First-principles data

compound; space group; theory; lattice constant a [Å]; lattice constant b [Å]; lattice constant c [Å]; density [g/cm³]; mean distance to the nearest neighbour [Å]; shortest distance between two atoms [Å]; experiment
PtNbGe; Pnma, orthorhombic; DFT-r2SCAN; 6.525; 3.903; 7.553; 12.45; 2.526; 2.440; a = 6.447, b = 3.927, c = 7.502 Å (powder XRD, on the paper's own axes)